First-principles data

the potassium tungsten oxide K$_{2}$WO$_{4}$ (C2/m) was studied in DFT-r2SCAN, where its density equals 4.221 g/cm³, its mean distance to the nearest neighbour equals 2.044 Å, its lattice constant a equals 12.40 Å, its lattice constant b equals 6.093 Å, its lattice constant c equals 7.541 Å and its β of the conventional cell equals 115.7 °. In the lab, it shows a density of 4.208 g/cm³ (monoclinic) and a = 12.39, b = 6.105, c = 7.56 Å (crystal structure determination, on the paper's own axes). Within DFT-PBEsol, a (110) slab of H1 Li4 N1 (I4$_{1}$/a) (film 8.5 angstroms in thickness) is found to have an ionization potential of 3.52 eV.